Computed values

| Crystal | Symmetry | System | Theory | Remark | Result | experiment |
|---|---|---|---|---|---|---|
| orthorhombic cobalt nickel boride (CoNi2B3) | Cmcm, no. 63 | - | BLYP | - | electronic density of states near the Fermi level (within about 0.4 eV) 0.448 states/eV per atom; energy difference ΔE with respect to the Amm2 ordered configuration 0.991 meV/atom | - |
| CoPt2Ni | P3m1 | - | PET-OMat-S (machine-learned potential) | - | elastic modulus C44 39.91 GPa; ν_VRH 0.354; aggregate compressional wave velocity VP 4.446 km s⁻¹; transverse elastic wave velocity in the polycrystal 2.115 km s⁻¹; θD from elastic constants 296.8 K | - |
| monoclinic magnesium cadmium tungsten oxide (MgCdW2O8) | P2, no. 3 | - | PBE | - | computed direct band gap 3.135 eV | - |
| SnGeS4 | P-3m1 | +3.38% shear strain between [11-20] and [0001] | HSE06@PBE | - | computed band gap 1.33 eV | - |
| Ru2Pt | P63/mmc | on the lattice of Ru2Ni | PBEsol | - | ⟨dNN⟩ 2.517 Å; average Pt-site bond length (12 nearest neighbors) 2.629 Å | - |
| chalcopyrite AgAlTe2 | - | -0.8% (001) biaxial strain | HSE06@PBE | - | computed band gap 1.89 eV | unstrained AgAlTe2 (I-42d): band gap = 2.35 eV |
| orthorhombic ZrSiO4 | Cmmm, no. 65 | - | r2SCAN | - | V/N 10.3 Å3/atom | ZrSiO4 (I41/amd): volume = 10.94 Å³/atom (diffraction) |
| SnSi | Pmma | Pmm2 order with 50% unlike pairs | PET-OMat-S (machine-learned potential) | - | energy difference ΔE with respect to the Pmma ordered configuration -0.608 meV/atom | - |
| tetragonal ordered CoGa0.5Al0.5 | P4/mmm, no. 123 | +1.6% (100) biaxial strain | WC | - | electronic density of states near the Fermi level (within about 0.2 eV) 0.565 states/eV per atom; average vF 2.518 10⁵ m/s | - |
| tetragonal Mn3GeO5 | P-42_1m, no. 113 | - | r2SCAN | - | maximum atom-resolved spin moment 4.530 Bohr magnetons | - |
| trigonal ordered Hg0.5Zn0.5S | P3m1, no. 156 | -2% (0001) biaxial strain | LDA | - | a-axis length 3.828 Å; c 33.18 Å; D_calc 6.508 g/cc; ⟨dNN⟩ 2.355 Å; shortest Hg–neighbor distance in the first coordination shell 2.443 Å; distance from Hg to its farthest first-shell neighbor 2.501 Å | - |
| cristobalite-type BAsO4 | I-4, no. 82 | - | MACE-MPA-0 (machine-learned potential) | without LO-TO splitting | maximum zone-center phonon frequency (no LO-TO splitting) 914 1/cm | - |